Simulation summary

alpha-germanium selenide in Pnma, 2D sheet, 3L by DFT (LDA) -> ionization energy 4.75 eV; vs observed: GeSe (orthorhombic (GeS-type, Pnma)): ionisation energy 5.47 eV (photoemission)
antifluorite magnesium stannide, (111) facet, thickness t = 7.9 Å by DFT-PBEsol -> ionization energy 3.59 eV
zinc oxide, (10-10) facet, thickness t = 8.5 Å by HSE06@PBE -> ionization energy 7.36 eV; vs observed: ionisation energy 7.82 eV ((10-10) face)
bismuth phosphate in Cmcm, (001) facet, thickness t = 7.2 Å by HSE06@PBE -> ionization energy 8.30 eV